Computed values

[r²SCAN+rVV10] ε-MoO3: lattice constant a = 3.903 Å, lattice constant b = 3.687 Å, lattice constant c = 7.036 Å, density = 4.858 g/cm³, mean distance to the nearest neighbour = 1.760 Å, mean distance from Mo to its 4 nearest neighbours = 1.826 Å; vs measured: a = 3.954, b = 3.687, c = 7.095 Å (on the paper's own axes); MoO3 (Pnma): density 4.69 g/cm³ (298 K)
[DFT (r2SCAN)] TlGeSbBr6(11-20) in P312, trigonal, 10.7 Å thick film: surface energy = 0.11 J/m²